[LDA] LiKSO₄ [I-4, #82]: calculated smallest direct gap = 5.221 eV
[PBEsol] Ga₂BNP₂ [Cm, #8] (remark: doubtful: the gap is so narrow that the bands may be inverted): electron effective mass = 0.34 m_e
[PBEsol+D3(BJ)] Cs₂RbTlCl₄ [I4/mmm, #139], -2% uniaxial strain along [001]: lowest optical phonon at the zone centre (negative if imaginary) = -35.87 cm⁻¹
[rMS-RPBEl] TiSiO₄ [Cmmm, #65]: volume = 9.4 Å³/atom
[HISS] LiAgZn₂ [Fm-3m, #225]: volume = 15.1 Å³/atom
[PBEsol] YSc₂AlN₄ [R-3m, #166], +1.6% biaxial strain in the (10-10) plane: lowest optical phonon at the zone centre (negative if imaginary) = 123.7 cm⁻¹
[EAM (force field)] Ag₄Al₃ [Immm, #71], -2% biaxial strain in the (001) plane (remark: doubtful: it relaxed to a cell whose proportions differ from the given one's by over 8%): energy relative to the unstrained cell = 6.776 meV/atom, mean in-plane stress, positive in tension = -3.275 GPa
[LDA] In₂SeCl₄ [I4/mmm, #139]: electron effective mass = 0.70 m_e
[MS0] Mg₃BN₃ [P4/mmm, #123], -0.8% biaxial strain in the (001) plane: volume = 10.5 Å³/atom [experimental value: unstrained Mg3BN3 (P63/mmc): volume 12.46 Å³/atom (diffraction)]
[rVV10] OsTlOCl₄ [C2/m, #12]: density of states within about 0.2 eV of the Fermi level = 0.536 states/eV per atom
[HSE06] LuCuSe2 [Pnma], on the lattice of ScCuSe2: calculated smallest direct gap = 2.151 eV
[r2SCAN] Hf₂SiO [P6₃/mmc, #194], +1% biaxial strain in the (0001) plane: strain normal to the (0001) plane = -0.965 %